According to MACE-MPA-0 (machine-learned potential), CdSSeZn (space group R3m) has a volume of 24.9 Å³/atom. At the AM05 level, AlGeMn2 (space group I4mm) (fixed Mn2GaGe cell) shows a computed band gap of 0.00 eV. According to PBEsol, Bi4Se3 (space group R-3m) has an elastic constant C44 of 30.01 GPa, a Poisson's ratio (Hill average) of 0.289, a longitudinal speed of sound in a polycrystal of 2.860 km/s, a transverse speed of sound in a polycrystal of 1.559 km/s and an elastic Debye temperature of 167.3 K. At the PBEsol level, Ba3MgO (space group Pm-3m) (-2% biaxial strain in the (001) plane) shows a computed band gap of 0.00 eV. According to PET-OMat-S (machine-learned potential), Cs4Li2Na2Se3Te (space group Fmm2) (pressurized to 3 GPa) has a volume of 30.0 Å³/atom. According to PET-OMAD-S (machine-learned potential), Ag2NiO4Pd (space group P2/m) has a shear modulus (Hill average) of 36.43 GPa, a Young's modulus (Hill average) of 99.96 GPa, a highest zone-centre vibration of the computed cell of 623.0 cm⁻¹, a Poisson's ratio (Hill average) of 0.372, a longitudinal speed of sound in a polycrystal of 4.887 km/s and a transverse speed of sound in a polycrystal of 2.208 km/s. At the HSE06 level, Pt2Ni2AgIrAl6 (space group I4mm) shows a volume of 13.6 Å³/atom. According to r2SCAN-L, Sn3BiSbSe6 (space group P312) has a density of states within about 0.4 eV of the Fermi level of 0.122 states/eV per atom. According to B1WC, AlCuHg2Te4 (space group I-4) has a computed band gap of 0.88 eV. According to AM05, CeNaS2 (space group R-3m) has a magnetic moment of 0.25 μB/atom. According to r2SCAN+D3(BJ), KMg4P3 (space group R-3m) has a formation energy of -0.80 eV/atom. At the HSE06 level, F6NiSr (space group R-3m) (pressurized to 4 GPa) shows a volume of 11.7 Å³/atom. In the lab, F6NiSr (R-3m) at ambient pressure shows a volume of 12.02 Å³/atom (diffraction). According to PBEsol, KSrTi2O6 (space group P4/mmm) (remark: without LO-TO splitting) has a highest zone-center phonon of 730 cm-1. At the AM05 level, Pd2AgZn (space group P4/mmm) (on the lattice of Au2AgZn) (remark: doubtful) shows a mean Fermi velocity of 9.339 10⁵ m/s. At the r2SCAN+D3(BJ) level, Ga2SeSi (space group I-42d) ((100) in-plane biaxial strain of +1%, no out-of-plane cell relaxation) shows a mean electronic relative permittivity of 11.18 and a long-wavelength refractive index (mean over directions) of 3.343. At the PET-MAD-S 1.6 (machine-learned potential) level, α-cristobalite O2Si (space group P41212) ((110) in-plane biaxial strain of +2%, no out-of-plane cell relaxation) shows an energy relative to the unstrained cell of 1.665 meV/atom and a mean in-plane stress, positive in tension of 0.859 GPa.